Computed values

1. CsTlBr3 (Fm-3m): LDA theoretical bandgap energy 0.29 eV
2. InGaAlN3 (Cm), (010) in-plane biaxial strain of -2.4%: HSE06@PBE theoretical bandgap energy 2.57 eV
3. magnesium phosphide (P-3m1): PBEsol average electron effective mass 0.33 m0
4. rock-salt CdTe (Fm-3m): PET-OMat-S (machine-learned potential) formation energy from the elements -0.29 eV atom⁻¹ [experiment: CdTe (F-43m): formation enthalpy -101 kJ/mol (metal solution calorimetry)]